We ran DFT (PBEsol) on InZnRbAs2(100) surface [C2/m] (6.7 Å film) and found that its computed smallest direct gap is 0.251 eV. When Al4GaP4As(010) surface [Cm] (5.8 Å film) is calculated with hybrid DFT (HSE06), the computed smallest direct gap is 1.298 eV. When rock salt PbPo(001) surface (6.6 Å film) is calculated with DFT (r2SCAN), the computed smallest direct gap is 1.191 eV. We ran HISS on a (001)-oriented film of ZnNaKSe2 (about 8 Å thick (on the ordered crystal's own axes), with S for the outermost Se) and found that its computed smallest direct gap is 3.459 eV. When a two-dimensional structure of Sb2Se3 [P2_1/c] (1 layer) is calculated with HSE06+D3(BJ), the computed smallest direct gap is 2.083 eV. When bulk Sb2Se3 (Pnma) is measured, the smallest direct gap is 1.22 eV. We ran r²SCAN+D3(BJ)-ATM on Bi2Ba5O2 [C2/m] and found that its computed smallest direct gap is 1.292 eV. We ran TM on m-HfO2(110) surface (3.6 Å film) and found that its computed smallest direct gap is 3.971 eV. As measured, bulk HfO2 (monoclinic, P21/c) has a smallest direct gap of 5.61 eV (powder, 300 K, diffuse reflectance). We ran HISS on the (010) surface of Tl2HgSe2 [Pbam] (22.8 Å film) and found that its computed smallest direct gap is 1.728 eV.